DFT results

BEEF-vdW run on TiMo6Al (Pm-3) finished: density of states within about 0.4 eV of the Fermi level = 0.692 states/eV per atom
PET-MAD-S 1.6 (machine-learned potential) run on HfRh2Al5(100) (I4/mmm, no. 139), 6.1 Å thick finished: surface energy = 2.0 J/m²
PET-MAD-S 1.6 (machine-learned potential) run on Pb8Se3S5 (P2/m) finished: bulk modulus = 53 GPa
PBEsol run on Cu4In4SeS7 (Imm2, no. 44) finished: volume = 21 Å³ per atom
r2SCAN+rVV10 run on Sn2S3 (P2_1/m, no. 11), 2D sheet, 1-layer slab finished: ionization energy = 5.9 eV; vs experiment: Sn2S3 (Pnma): ionisation energy 4.66 eV (single crystal, XPS valence band edge and secondary electron cutoff)
HSE06 run on V2MoCr (P4/mmm, no. 123) finished: density of states within about 0.4 eV of the Fermi level = 0.709 states/eV per atom
HISS run on HfZr2(10-10) (P6/mmm, no. 191), 12.9 Å thick (remark: doubtful: it includes the strain energy of another functional's geometry) finished: surface energy = 2.3 J/m²
r2SCAN run on Ba4SrCa2 (R-3m, no. 166), tantalum on the calcium site (Ta_Ca), 12.5% Ta doping finished: lattice constant a = 6.678 Å, lattice constant c = 28.94 Å, mean distance from the doped site to its 8 nearest neighbours = 3.639 Å, change in volume per atom = -4.931 %
PBEsol run on ordered Ta0.1Nb0.9(110) (P4/mmm, no. 123), 9.2 Å thick finished: work function = 4.6 eV
r2SCAN run on Ag2NiCr2Se6 (C2/m), neutral Ag-on-Cr antisite, 33-atom cell finished: density of states within about 0.4 eV of the Fermi level = 0.331 states/eV per atom, spin polarisation near the Fermi level = 0.79 %, net spin moment of the cell = 2.629 μB, largest spin moment on one atom = 2.986 μB
r2SCAN run on Cd2Hg2Zn3Te7 (Cm, no. 8), neutral cadmium vacancy defect (Vac_Cd) (site 1 of 2), 42-atom cell, μ_i = μ_i(pure element) finished: formation energy = 2.4 eV
r2SCAN run on SrPdP (I4_1md, no. 109) finished: volume = 22 Å³ per atom
N12 run on La2Pd3IrSn4 (P-4m2, no. 115) finished: density of states within about 0.4 eV of the Fermi level = 0.631 states/eV per atom
HSE06 run on SrMgAgAl2(010) (Imm2, no. 44), 9.0 Å thick (remark: doubtful: it includes the strain energy of another functional's geometry) finished: surface energy = 0.9 J/m²
r2SCAN run on Hf3CoPt2Ge3 (Amm2, no. 38) finished: formation energy = -0.8 eV per atom
r2SCAN run on MgCd5Te6 (P-4m2), neutral Cd vacancy (site 2 of 3), 24-atom cell finished: mean outward shift of the defect site's first shell of neighbours = -0.217 Å, largest shift of a host atom = 0.235 Å
HSE06 run on As2S5 (Fdd2) (remark: doubtful) finished: lattice constant c = 6.937 Å
HSE06 run on SiC (P3m1, no. 156), chlorine on the carbon site (Cl_C) (site 2 of 5), 1 out of 20 (remark: doubtful) finished: net spin moment of the cell = 0.000 μB, largest spin moment on one atom = 0.000 μB
r2SCAN run on Mg2SiO4(010) (Fddd, no. 70), 4.7 Å thick finished: electron affinity = 3.3 eV
r2SCAN+rVV10 run on FeRh5Ga4(110) (P4/mmm, no. 123), 6.3 Å thick finished: surface energy = 1.9 J/m²
PBEsol run on InGa7P2As6 (Cmm2, no. 35), neutral arsenic vacancy defect (Vac_As) (site 2 of 3), 32-atom cell, μ_i = μ_i(pure element) finished: formation energy = 2.5 eV
LDA run on CuInTe2 (I-42d), Si substituting for In, 1 in 8 finished: calculated gap between filled and empty levels = 0.000 eV
r2SCAN run on FeCo3Pt4 (I4/mmm, no. 139), neutral antisite platinum on the iron sublattice (Pt_Fe), supercell size: 32 atoms finished: density of states within about 0.4 eV of the Fermi level = 0.716 states/eV per atom, spin polarisation near the Fermi level = -55.04 %, net spin moment of the cell = 41.09 μB, largest spin moment on one atom = 3.383 μB
r2SCAN+D3(BJ)-ATM run on Ti5Al2C2N (R-3m, no. 166), neutral oxygen interstitial defect (O_i), supercell size: 40 atoms finished: density of states within about 0.4 eV of the Fermi level = 0.358 states/eV per atom